{"formula": "trigonal Al3NbTi2", "sg": "P-3m1, #164", "case": "(11-20)-oriented surface, 9.0 Å slab", "xc": "optB88-vdW", "work function [eV]": 4.20}
{"formula": "TlNiGaF6", "sg": "P312", "xc": "r2SCAN", "mean atomic volume [A^3/atom]": 15.9}
{"formula": "monoclinic ordered Ge0.3125Si0.6875", "sg": "Cm, #8", "xc": "LDA", "theoretical largest eigenvalue gap in the neighborhood of the Fermi level [eV]": 0.456, "theoretical energy separation between the highest filled and lowest empty states [eV]": 0.456}
{"formula": "rhombohedral Cl3LiMn", "sg": "R-3, #148", "xc": "r²SCAN+rVV10", "incompressibility [GPa]": 37}
{"formula": "tetragonal Ru2SnU2", "sg": "P4/mbm, #127", "case": "Bi replacing Sn, 1-in-6 replacement", "xc": "r²SCAN+SOC", "DOS within ~0.4 eV of EF [states/eV per atom]": 1.677}
{"formula": "hexagonal CoGeNb", "sg": "P6_3mc, #186", "case": "(11-20)-oriented surface, 8.0 Å slab", "xc": "r2SCAN", "surface energy γ [J/m^2]": 2.49}
{"formula": "monoclinic PdSe4Sn", "sg": "C2/m, #12", "case": "As replacing Se (next to 2 Pd and 1 Sn), 1-in-24 replacement", "xc": "r²SCAN+D3(BJ)", "ΔE_sub [eV]": 0.88}
{"formula": "orthorhombic EuH2", "sg": "Pnma, #62", "xc": "PET-OMat-S (machine-learned potential)", "mean atomic volume [A^3/atom]": 13.5, "lab value": "volume = 14.20 Å³/atom (diffraction)"}